Calculated properties

1. LiAuZn2Ge (I4mm): PBEsol volumetric mass density 7.972 g/cm3, average nearest-neighbor distance ⟨dNN⟩ 2.581 Å, lattice parameter along the a axis 3.740 Å, c lattice constant 12.13 Å, average distance from the Li site to its 16 nearest neighbors 3.243 Å
2. Ti5AlC2 (P-6m2): r2SCAN volumetric mass density 4.288 g/cm3, average nearest-neighbor distance ⟨dNN⟩ 2.309 Å, lattice parameter along the a axis 3.037 Å, c lattice constant 14.08 Å, mean first-shell distance at the Ti site 2.556 Å
3. Cu2CdPbSeS3 (P1): r2SCAN volumetric mass density 5.642 g/cm3, average nearest-neighbor distance ⟨dNN⟩ 2.376 Å, lattice parameter along the a axis 5.673 Å, lattice parameter b 5.679 Å, c lattice constant 6.936 Å, average distance from the Pb site to its 4 nearest neighbors 2.652 Å
4. LaAu4Sn (F-43m): r2SCAN volumetric mass density 13.40 g/cm3, average nearest-neighbor distance ⟨dNN⟩ 3.001 Å, lattice parameter along the a axis 8.033 Å, average distance from the La site to its 16 nearest neighbors 3.368 Å
5. Pt10InPb (Pmmm): r2SCAN volumetric mass density 19.41 g/cm3, average nearest-neighbor distance ⟨dNN⟩ 2.797 Å, lattice parameter along the a axis 3.948 Å, lattice parameter b 4.063 Å, c lattice constant 12.12 Å, average distance from the In site to its 12 nearest neighbors 2.827 Å
6. Rh4Au2Ni5 (P-1): PBEsol volumetric mass density 12.92 g/cm3, average nearest-neighbor distance ⟨dNN⟩ 2.557 Å, lattice parameter along the a axis 4.557 Å, lattice parameter b 5.833 Å, c lattice constant 5.873 Å, average distance from the Au site to its 12 nearest neighbors 2.652 Å
7. LaCoSi (P4/nmm): PBEsol volumetric mass density 6.545 g/cm3, average nearest-neighbor distance ⟨dNN⟩ 2.540 Å, lattice parameter along the a axis 3.999 Å, c lattice constant 7.167 Å, average distance from the La site to its 8 nearest neighbors 3.022 Å [experiment: a = 4.064, c = 7.169 Å (polycrystal, X-ray diffraction)]
8. Cu2CrSiSe4 (Pmn21): PBEsol volumetric mass density 5.189 g/cm3, average nearest-neighbor distance ⟨dNN⟩ 2.344 Å, lattice parameter along the a axis 7.861 Å, lattice parameter b 6.520 Å, c lattice constant 6.532 Å, average distance from the Cr site to its 4 nearest neighbors 2.486 Å
9. MoNiCuAl (P4mm): PBEsol volumetric mass density 8.071 g/cm3, average nearest-neighbor distance ⟨dNN⟩ 2.513 Å, lattice parameter along the a axis 2.711 Å, average distance from the Mo site to its 14 nearest neighbors 2.784 Å
10. NbIrCuAl5 (P3m1): r2SCAN volumetric mass density 6.466 g/cm3, average nearest-neighbor distance ⟨dNN⟩ 2.518 Å, lattice parameter along the a axis 4.142 Å, c lattice constant 8.359 Å, average distance from the Nb site to its 14 nearest neighbors 2.957 Å
11. Al4CN2Se (I-42m): HSE06 volumetric mass density 3.600 g/cm3, average nearest-neighbor distance ⟨dNN⟩ 1.994 Å, lattice parameter along the a axis 4.772 Å, c lattice constant 9.191 Å, average distance from the Se site to its 4 nearest neighbors 2.347 Å
12. Pb2NiWO6 (C2/m): r2SCAN volumetric mass density 9.956 g/cm3, average nearest-neighbor distance ⟨dNN⟩ 2.075 Å, lattice parameter along the a axis 9.706 Å, lattice parameter b 5.613 Å, c lattice constant 5.666 Å, conventional unit cell angle β 125.5 degrees